[MACE-MPA-0 (machine-learned potential)] tetragonal magnesium cobalt nickel carbide Mg2Co3Ni3C2 [P-4m2] (remark: without LO-TO splitting): maximum zone-center phonon frequency (no LO-TO splitting) = 520 cm^-1
[PBEsol] cubic Li-Pd-In compound Li2PdIn [F-43m], under uniaxial strain of +2% in the [111] direction, other dimensions fixed (remark: doubtful: it includes the strain energy of another functional's geometry): E_strain = 7.820 meV/atom
[PBE] β-trisilicon tetranitride [P63/m], biaxially strained by -0.75% in the (0001) plane: strain along the (0001) plane normal = 0.317 %
[Stillinger-Weber (force field)] trigonal cadmium mercury zinc sulfide CdHgZn2S4 [P3m1], P3m1 chemical order, 30% hetero-pairs: Debye temperature derived from elastic moduli = 292.2 K
[SevenNet-0 (machine-learned potential)] rhombohedral lithium bismuthate [R-3c], fixed LiNbO3 cell (remark: without LO-TO splitting): maximum zone-center phonon frequency (no LO-TO splitting) = 701 cm^-1
[GFN1-xTB (tight binding)] SnSi2Ge3 [I-4m2], +3% biaxial strain in the (001) plane: volume = 25.1 Å³ per atom
[RPBE] ZrHfAs2Br2, 2D form: work function Φ = 4.77 eV
[PBE] monoclinic scandium aluminum nitride ScAlN2 [Cm] (remark: doubtful: it includes the strain energy of another functional's geometry): formation enthalpy = -1.43 eV atom⁻¹
[LAK] phosgenite-type Pb2CO3Br2, at 7.5 GPa: harmonic average of the effective mass of holes over crystal directions = 0.702 m0
[LDA] PtS2 [P-3m1], +1.6% biaxial strain in the (0001) plane: lowest zone-center optical phonon frequency (negative if imaginary) = 287.5 cm^-1
[revTPSS] tetragonal strontium copper antimonide SrCu2Sb2 [P4/nmm], biaxially strained by +0.5% in the (001) plane: calculated bandgap energy = 0.00 eV [lab value: unstrained SrCu2Sb2 (P4/nmm): band gap = 0 eV (a metal, no gap)]
[LDA] In5NAs4 [R3m]: D(E) averaged from about 0.2 eV below to about 0.2 eV above EF = 0.097 states/eV per atom
[PBEsol] LaLuTaNbO8 [P2], +2% biaxial strain in the (010) plane: calculated direct band gap = 3.700 eV
[r2SCAN] rhombohedral tungsten molybdenum carbide WMoC [R3m]: calculated bandgap energy = 0.00 eV
[WC] cubic scandium(III) nitride [Fm-3m], fixed TiN cell: D(E) averaged from about 0.2 eV below to about 0.2 eV above EF = 0.046 states/eV per atom
[HSEsol] orthorhombic tin hafnium sulfide SnHfS3 [Pnma], -3% uniaxial deformation along [010]: calculated direct band gap = 1.414 eV
[PBE] hexagonal Hf2Pb2P3Cl3 [P-6m2]: calculated density = 6.987 g/cm^3, mean nearest-neighbour distance = 2.722 angstrom, lattice constant a = 6.324 angstrom, unit cell dimension c = 6.660 angstrom, average distance from the Hf site to its 7 nearest neighbors = 2.657 angstrom
[PET-OMat-S (machine-learned potential)] LuBa2Cu3O6 [P4/mmm], +0.8% uniaxial strain along [001]: E_strain = 0.269 meV/atom, uniaxial stress (tension positive) = 0.755 GPa
[rigid-ion Morse (force field)] rutile germanium(IV) oxide, at 6 GPa (remark: without LO-TO splitting): maximum zone-center phonon frequency (no LO-TO splitting) = 1003 cm^-1 [lab value: GeO2 (rutile, P42/mnm) at ambient pressure: highest zone-centre phonon = 870 cm⁻¹ (single crystal, B2g, Raman)]
[GFN1-xTB (tight binding)] CoNiSi2 [Pmn21], -2% biaxial strain in the (100) plane: volume = 12.7 Å³ per atom
[PBEsol] cubic zirconium hafnium oxide Zr3HfO8 [P-43m]: volume = 10.9 Å³ per atom
[PBEsol] orthorhombic indium aluminum nitride InAlN2 [Pna21]: volume = 12.7 Å³ per atom
[WC] orthorhombic Ni-Pd-In compound Ni2PdIn3 [Cmmm], at 3 GPa: D(E) averaged from about 0.2 eV below to about 0.2 eV above EF = 0.491 states/eV per atom
[PBE] rock salt indium mononitride [Fm-3m], biaxially strained by -0.75% in the (001) plane: volume = 12.9 Å³ per atom [lab value: unstrained InN (P63mc): volume = 15.39 Å³/atom (diffraction)]
[vdW-DF-C09] cubic rubidium niobate: volume = 13.1 Å³ per atom [lab value: RbNbO3 (P-1): volume = 17.27 Å³/atom (diffraction)]
[PBE] hexagonal tantalum molybdenum sulfide TaMoS4 [P-6m2], (0001) in-plane biaxial strain of -3.6%, no out-of-plane cell relaxation: D(E) averaged from about 0.2 eV below to about 0.2 eV above EF = 0.388 states/eV per atom
[CHGNet 0.3.0 (machine-learned potential)] H4Pb2CuO4Cl2 [P4mm], -1% biaxial strain in the (001) plane: volume = 15.1 Å³ per atom [lab value: unstrained H4Pb2CuO4Cl2 (P4mm): volume = 14.63 Å³/atom (diffraction)]
[PET-MAD-S 1.6+D3(BJ) (machine-learned potential)] CdS [P3221], on the lattice of HgS: bulk modulus B0 = 47 GPa [lab value: unstrained CdS (wurtzite, P63mc): bulk modulus = 62 GPa (298 K)]
[MACE-MPA-0 (machine-learned potential)] monoclinic platinum palladium nickel silicide Pt2PdNiSi4 [Pm], at 4 GPa: volume = 14.1 Å³ per atom
[LAK] trigonal vanadium tungsten antimonide VWSb2 [P-3m1]: magnetic moment = 0.49 μ_B/atom
[MACE-MPA-0+D3(BJ) (machine-learned potential)] monoclinic gold indium iodide AuInI4 [C2/m], at 1 GPa: volume = 32.3 Å³ per atom
[PBEsol] Mg2SnS3 [Immm] (remark: doubtful): ε∞ (isotropic average) = 11.07, orientationally averaged refractive index in the long-wavelength limit = 3.327